{"compound": "Ag3Cu2Cl5", "space_group": "C2/m", "method": "SevenNet-l3i5 (machine-learned potential)", "remark": "without LO-TO splitting", "ω_max(Γ) [cm-1]": 259}
{"compound": "Ag2Cu2Al", "space_group": "I4mm", "system": "-0.8% biaxial strain in the (001) plane", "method": "GGA-PBEsol", "strain component in the direction normal to (001) [%]": 1.502}
{"compound": "Sc2AlPAs2", "space_group": "P-6m2", "method": "GGA-PBEsol", "E_f [eV/atom]": -0.6}
{"compound": "L12 Pt3Sn", "system": "at 8 GPa", "method": "r²SCAN", "volume per atom [Å^3/atom]": 16, "observed": "Pt3Sn (Pm-3m) at ambient pressure: volume 16.00 Å³/atom (diffraction)"}
{"compound": "hcp Sc", "method": "r²SCAN", "volume per atom [Å^3/atom]": 25, "observed": "volume 24.97 Å³/atom (diffraction)"}
{"compound": "GeBi3SbTe7", "space_group": "P3m1", "system": "+2.4% uniaxial strain along [11-20], other dimensions held", "method": "rev-vdW-DF2", "remark": "doubtful: the gap is so narrow that the bands may be inverted", "directional harmonic mean hole mass ⟨1/mh*⟩⁻¹ [m_0]": 0.087}
{"compound": "Fe3Co", "space_group": "Cmmm", "system": "+1.5% uniaxial strain along [001]", "method": "TPSS", "magnetic moment [Bohr magnetons per atom]": 2.2, "observed": "unstrained Fe0.75Co0.25 (alloy, Im-3m): saturation moment per atom 2.45 μB (magnetization)"}
{"compound": "ordered CdS0.5Se0.5", "space_group": "R3m", "system": "+1% biaxial strain in the (0001) plane", "method": "PET-OMAD-S (machine-learned potential)", "total energy per atom referenced to zero strain [meV per atom]": 1.441, "⟨σ∥⟩ (tension positive) [GPa]": 0.876}
{"compound": "In4Al2P3Sb3", "space_group": "P3m1", "method": "MACE-MPA-0 (machine-learned potential)", "bulk elastic modulus [GPa]": 54}
{"compound": "Tl3AsSe2S", "space_group": "Cm", "system": "+0.75% biaxial strain in the (001) plane", "method": "HSE06@PBE", "computed band gap Eg [eV]": 0.8}
{"compound": "TiVO4", "space_group": "P21/c", "system": "-1.5% biaxial strain in the (001) plane", "method": "GGA-PBEsol", "D(E) averaged from about 0.4 eV below to about 0.4 eV above EF [states/eV per atom]": 0.443, "spin polarisation near the Fermi level [%]": 77.27, "largest local spin magnetic moment μ_spin [Bohr magnetons]": 0.908, "total energy per atom referenced to zero strain [meV per atom]": 6.062, "⟨σ∥⟩ (tension positive) [GPa]": -6.202}
{"compound": "purple gold (AuAl2)", "system": "+0.5% uniaxial strain along [111]", "method": "r²SCAN", "lattice parameter along the a axis [angstrom]": 6.014, "crystal density [g/cm³]": 7.661, "mean nearest-neighbour distance [angstrom]": 2.603, "minimum first-shell coordination distance d_min of Al [angstrom]": 2.603, "distance from Al to its farthest first-shell neighbor [angstrom]": 2.609, "⟨ε⊥⟩ [%]": -0.144, "observed": "unstrained AuAl2 (fluorite type, Fm-3m): a = 6.01 Å; unstrained AuAl2 (fcc, Fm-3m): density 7.71 g/cm³ (X-ray density from lattice constant)"}
{"compound": "cubic perovskite SrTiO3", "system": "+3% uniaxial strain along [111], other dimensions held", "method": "rigid-ion Morse (force field)", "total energy per atom referenced to zero strain [meV per atom]": 10.84, "uniaxial normal stress (compression negative) [GPa]": 9.354}
{"compound": "Ba3HfTi2O9", "space_group": "Pmm2", "method": "GGA-PBE", "lattice parameter along the a axis [angstrom]": 4.086, "b lattice parameter [angstrom]": 12.13, "unit-cell parameter c [angstrom]": 4.183, "crystal density [g/cm³]": 6.650, "mean nearest-neighbour distance [angstrom]": 2.129}
{"compound": "zinc-blende InP", "space_group": "F-43m", "system": "+1.2% shear strain between [110] and [001]", "method": "GGA-PBEsol", "total energy per atom referenced to zero strain [meV per atom]": 0.499, "shear stress σs [GPa]": 0.518}
{"compound": "PbI2", "space_group": "P42/mnm", "method": "GGA-PBE", "computed minimum direct band gap [eV]": 2.196, "observed": "PbI2 (P-3m1): band gap 2.32 eV (298 K, direct)"}
{"compound": "alpha-TiNBr", "space_group": "Pmmn", "method": "PBE+D3(BJ)", "remark": "without LO-TO splitting", "ω_max(Γ) [cm-1]": 643}
{"compound": "MgHgSeTe", "space_group": "P3m1", "method": "HSE", "computed band gap Eg [eV]": 0.7}
{"compound": "YFeCu", "space_group": "Imma", "system": "+2% biaxial strain in the (001) plane", "method": "GGA-PBE", "lattice parameter along the a axis [angstrom]": 5.172, "b lattice parameter [angstrom]": 5.270, "unit-cell parameter c [angstrom]": 7.385, "crystal density [g/cm³]": 6.873, "mean nearest-neighbour distance [angstrom]": 2.740, "minimum first-shell coordination distance d_min of Y [angstrom]": 3.022}
{"compound": "ZnNiTe2", "space_group": "P-3m1", "method": "GGA-PBE", "D(E) averaged from about 0.2 eV below to about 0.2 eV above EF [states/eV per atom]": 0.585, "mean magnitude of the group velocity on the Fermi surface [10⁵ m/s]": 6.045}
{"compound": "Ga3Te2Se", "system": "2D slab, +3% biaxial strain in its plane", "method": "LDA", "remark": "doubtful", "E_vac − E_VBM [eV]": 5.4}
{"compound": "NaCl-type LiBr", "method": "GGA-PBEsol", "⟨ε∞⟩": 3.569, "directionally averaged long-wavelength refractive index": 1.889, "Δn (ne − no)": 0.000, "observed": "electronic permittivity 3.2 (from n squared), refractive index 1.752 (long-wavelength limit, n infinity)"}
{"compound": "hexagonal CuS", "system": "+3.6% uniaxial strain along [0001]", "method": "GGA-PBE", "⟨ε⊥⟩ [%]": -0.388}
{"compound": "Nb4VSi", "space_group": "P4/mcc", "method": "LDA", "D(E) averaged from about 0.4 eV below to about 0.4 eV above EF [states/eV per atom]": 1.160}
{"compound": "PbGeSe2", "space_group": "P4/mmm", "method": "LDA", "volume per atom [Å^3/atom]": 24}
{"compound": "Fe3Co2Cu7", "space_group": "P-4m2", "system": "at 4 GPa", "method": "GGA-PBEsol", "volume per atom [Å^3/atom]": 11}
{"compound": "GaAlAsSb", "space_group": "P3m1", "method": "GGA-PBE", "volume per atom [Å^3/atom]": 27}
{"compound": "WSSe", "system": "2D slab, +1% uniaxial strain in its plane, at right angles to a shortest lattice vector", "method": "Stillinger-Weber (force field)", "total energy per atom referenced to zero strain [meV per atom]": 1.141, "in-plane uniaxial stress (+ tensile, − compressive) [N/m]": 1.222}
{"compound": "TaSbO5", "space_group": "Cmcm", "method": "optB86b-vdW+U", "remark": "doubtful", "directional harmonic mean hole mass ⟨1/mh*⟩⁻¹ [m_0]": 1.597}
{"compound": "Ga4SbP3As2", "space_group": "Cm", "system": "-2% biaxial strain in the (001) plane", "method": "SevenNet-0 (machine-learned potential)", "remark": "doubtful: it relaxed to a cell whose proportions differ from the given one's by over 8%", "volume per atom [Å^3/atom]": 23}
{"compound": "ordered Sc0.5In0.5N", "space_group": "Pmmm", "method": "r²SCAN", "remark": "doubtful: it includes the strain energy of another functional's geometry", "E_f [eV/atom]": -1.1}
{"compound": "SrAg2Ga", "space_group": "R-3m", "system": "on the lattice of SrCu2Ga", "method": "r²SCAN", "D(E) averaged from about 0.2 eV below to about 0.2 eV above EF [states/eV per atom]": 0.412, "mean magnitude of the group velocity on the Fermi surface [10⁵ m/s]": 7.748}